DFT results

compound  space group  case  method  remark  result  experiment
tetragonal LaMnZn2  No. 123  ↑↓↑↓ spin stacking of (110) planes  DFT-PBEsol  -  density ρ 7.311 g cm⁻³; mean nearest-neighbor separation 2.772 Å  -
tetragonal YCo4Al8  No. 139  -  DFT-PBE  doubtful: it includes the strain energy of another functional's geometry  E_f -0.47 eV/atom  -
orthorhombic Ba2Fe4S3Se3  No. 38  sheared by +1.5% between the [010] and [001] axes  DFT-PBEsol  doubtful  calculated VBM–CBM gap 0.00 eV  -
monoclinic HfTaSe4  No. 10  biaxially strained by +1.2% in the (100) plane  LAK  -  N(E) within ~0.2 eV of E_F 0.337 states/eV per atom  -
hexagonal CeNiSn  No. 194  at 0.5 GPa  DFT (r2SCAN)  -  lattice constant a 4.446 Å; cell length c 7.663 Å; density ρ 8.040 g cm⁻³; mean nearest-neighbor separation 2.779 Å; d_min(Sn–first shell) 2.567 Å; largest Sn–ligand distance in the first coordination shell 2.567 Å  -
Pd6Ge2Si  P-6  -  PET-OMat-S (machine-learned potential)  -  elastic stiffness constant C44 70.41 GPa; ν_VRH 0.371; v_L (polycrystal) 4.558 km s⁻¹; polycrystalline transverse sound velocity 2.062 km s⁻¹; elastic-constant Debye temperature T_D 279.8 K  -
Mo2Se3Te  P-3m1  -  PET-OMat-S+D3(BJ) (machine-learned potential)  -  cell volume per atom 20.9 Å³ per atom  -
rhombohedral ordered CdS0.5Te0.5  No. 160  -  DFT-PBEsol  -  elastic stiffness constant C44 12.50 GPa; ν_VRH 0.361; v_L (polycrystal) 3.553 km s⁻¹; polycrystalline transverse sound velocity 1.659 km s⁻¹; elastic-constant Debye temperature T_D 180.4 K  -
α-gallium(III) nitride  -  uniaxially strained by +2.4% along [1-100]  optB88-vdW  -  cell volume per atom 12.0 Å³ per atom  unstrained GaN (P63mc): volume = 11.52 Å³/atom (diffraction)
monoclinic CoIrRu2CuAl5  No. 6  -  DFT-PBEsol  -  net magnetization 0.02 μB per atom  -
tin(II) telluride  -  two-dimensional structure, -1.5% in-plane uniaxial strain perpendicular to the shortest lattice vector  DFT-PBEsol  -  mean nearest-neighbor separation 2.887 Å; thickness d from the bottommost to the topmost atom 3.143 Å; d_min(Sn–first shell) 2.887 Å; largest Sn–ligand distance in the first coordination shell 3.165 Å; transverse in-plane strain ε_trans 0.850 %  -
monoclinic Co3Ni5Si8  No. 6  -  SevenNet-l3i5 (machine-learned potential)  -  arithmetic mean of the Voigt and Reuss shear moduli 45.26 GPa; E_Hill 124.9 GPa; ν_VRH 0.380; v_L (polycrystal) 6.250 km s⁻¹; polycrystalline transverse sound velocity 2.752 km s⁻¹; elastic-constant Debye temperature T_D 403.2 K  -
trigonal WMoS3Se  No. 156  -  GW (G0W0@PBE)  doubtful  calculated VBM–CBM gap 1.38 eV  -
HfSnO4  Pmmn  -  B3LYP  -  calculated VBM–CBM gap 3.83 eV  -
rhombohedral Al4C2Ge  No. 160  -  rev-vdW-DF2  -  lattice constant a 3.221 Å; cell length c 34.18 Å; density ρ 3.319 g cm⁻³; mean nearest-neighbor separation 2.132 Å  -
Pd5AlI2  -  two-dimensional structure  DFT (r2SCAN)  without LO-TO splitting  top zone-centre optical mode 264 cm⁻¹  -